First-principles data

HSE06 hybrid DFT gives monoclinic LiFeBr₂I₂ [C2, No. 5] (under biaxial strain of -1.5% in the (001) plane) a lattice parameter a of 8.994 angstrom, a b of 11.04 angstrom, a c-axis length of 6.394 angstrom, a ρ of 3.412 g/cc, an avg. NN distance r_NN of 2.453 angstrom and a shortest I nearest-neighbour distance of 2.549 angstrom.
r2SCAN+D3(BJ) predicts that cubic CS₂ [Pa3̄, No. 205] has an electron effective mass m* of 2.11 m0.
DFT (PBEsol) predicts that orthorhombic Mo₃RuIrPt [Amm2, No. 38] (under uniaxial strain of -1.2% in the [001] direction) (remark: doubtful) has an energy relative to the unstrained structure of 2.626 meV/atom.
DFT (PBEsol) gives rhombohedral HfZr₂Co₉ [R3̄m, No. 166] (under biaxial strain of -2% in the (0001) plane) an atomic volume of 12 Å3/atom.
HSE06 hybrid DFT gives cubic In₆Ga₂N [Fm3̄m, No. 225] a softest optical mode frequency at q = 0 (negative if unstable) of -39.14 1/cm.
HSE06 hybrid DFT gives rhombohedral HfPd₄Al₃ [R3̄m, No. 166] (under biaxial strain of -3% in the (0001) plane) a computed VBM–CBM gap of 0.0 eV.
MGGAC gives rhombohedral Ba₂LaRuO₆ [R3̄, No. 148] (under uniaxial strain of +3% in the [0001] direction, other dimensions fixed) a net magnetization of 0.3 μB/atom.
PBEsol+DMFT gives YScRh2Te2 [P-4m2] a maximum PM-phase persistent d-shell moment of 0.020 μ_B and a max. d-shell μ_inst of 1.101 μ_B.
RPA@PBEsol gives rhombohedral FeMn [R3̄m, No. 166] (remark: not the ground state; doubtful: it includes the strain energy of another functional's geometry) a ΔE_f of 0.2 eV/atom.
MACE-MPA-0 (machine-learned potential) predicts that orthorhombic ZrIrSi [Pnma, No. 62] has a bulk modulus B_0 of 191 GPa.
DFT (PBEsol) predicts that RhSnTe [P21/c] (+3% biaxial strain in the (010) plane) has an atomic volume of 23 Å3/atom.
r2SCAN meta-GGA predicts that cubic LiO₂ [Pa3̄, No. 205] (under 5 GPa pressure) has an atomic volume of 8 Å3/atom. Experimentally, LiO2 (Fm-3m) at ambient pressure has a volume of 8.59 Å³/atom (diffraction).
rVV10 predicts that triclinic C₁₀H₁₀Cl₂HgN₆O₂ [P1̄, No. 2] (under 4.5 GPa pressure) has a softest optical mode frequency at q = 0 (negative if unstable) of 23.96 1/cm.
HSE06+D3(BJ) predicts that rhombohedral Bi₄Se₃Te₃ [R3̄m, No. 166] has a computed VBM–CBM gap of 0.7 eV.
r2SCAN+D3(BJ) gives triclinic C₉H₆FNO₃Se [P1̄, No. 2] (cell parameters taken from C₉H₆FNO₃S) (remark: doubtful: two programs disagree under rVV10) a hole effective mass m_h* harmonically averaged over directions of 3.398 m0.
DFT (PBEsol) gives monoclinic Zr₂Ti₂Si₃ [C2/m, No. 12] an atomic volume of 17 Å3/atom.
evGW0@r2SCAN predicts that Ba2LaTaO6 [R-3] (-0.75% uniaxial strain along [1-100]) (remark: doubtful: the cells may differ in a second way, such as a distortion that only some of them made, so their differences needn't come from the stated change) has a computed VBM–CBM gap of 5.4 eV.
r2SCAN+D3(BJ) gives HfSnPtS6 [P3m1] a lattice parameter a of 3.603 angstrom, a c-axis length of 17.01 angstrom, a ρ of 5.944 g/cc and an avg. NN distance r_NN of 2.495 angstrom.
r2SCAN meta-GGA predicts that tetragonal YNi₄Si₆ [I4̄2m, No. 121] (cell parameters taken from YRu₄Si₆) has an average DOS within approximately ±0.4 eV of the Fermi level of 0.437 states/eV per atom.
PET-OMat-S (machine-learned potential) gives tetragonal Co₂PtNi [P4/mmm, No. 123] a bulk modulus B_0 of 182 GPa.
DFT-LDA gives trigonal Ba₃N₂ [P3̄m1, No. 164] a computed VBM–CBM gap of 0.0 eV.
PET-MAD-S 1.6 (machine-learned potential) gives Nb2Zr2CN3 [R-3m] a bulk modulus B_0 of 246 GPa.
r2SCAN meta-GGA gives rhombohedral LiCa₂AgCl₆ [R3, No. 146] (under biaxial strain of -1% in the (0001) plane) a computed E_g (direct) of 4.345 eV.
r2SCAN meta-GGA gives monoclinic Ti₅Mg₂ [C2/m, No. 12] (under uniaxial strain of +0.75% in the [010] direction) an average DOS within approximately ±0.2 eV of the Fermi level of 1.232 states/eV per atom, an energy relative to the unstrained structure of 0.077 meV/atom and a uniaxial stress (tension positive) of 0.412 GPa.